Crystal, Symmetry, System, Method, Remark, V/N [Å³ per atom], measured
Na2TlGaSe6, "Cm, no. 8", -, HISS, -, 27.4, -
Ca3S2Te, "P-3m1, no. 164", -1.5% biaxial strain in the (0001) plane, r2SCAN+D4, -, 25.4, -
Sc2HfIr2, P-3m1, +2.25% uniaxial strain along [11-20], PET-MAD-S 1.6 (machine-learned potential), -, 19.9, -
FeCo2Sb, "I4/mmm, no. 139", -1% biaxial strain in the (001) plane, CHGNet 0.3.0 (machine-learned potential), -, 13.3, -
Zr2C, "C2/m, no. 12", -, r2SCAN+rVV10, -, 17.2, -
Li2ZnGeSe4, "Pc, no. 7", -, r2SCAN, -, 23.5, "volume = 23.15 Å³/atom (296 K, diffraction)"
TiTe3, "P21/m, no. 11", -, rVV10, -, 28.4, -
FeCu4S4, "I-42m, no. 121", at 3 GPa, PET-OMat-S (machine-learned potential), -, 16.1, -
Cs2MgC2O6, R-3m, -, r2SCAN, doubtful: it relaxed to a cell whose proportions differ from the given one's by over 8%, 15.6, -
VWGe2Si2, P4mm, -, PBEsol, -, 13.8, -
ScNiCuZn, F-43m, -, r2SCAN, -, 13.9, -
KLi2As, "R3m, no. 160", -, PBEsol, -, 25.0, -